{"compound": "ordered PbMg0.5Zn0.5Te2", "space_group": "Pm", "method": "MS2", "calculated band gap [eV]": 1.11}
{"compound": "alpha-PbO2-type GeO2", "system": "under biaxial strain of -3% in the (010) plane", "method": "PBEsol+D3(BJ)", "calculated band gap [eV]": 2.23, "measured": "unstrained GeO2 (rutile, P42/mnm): band gap 4.68 eV (10 K, optical absorption)"}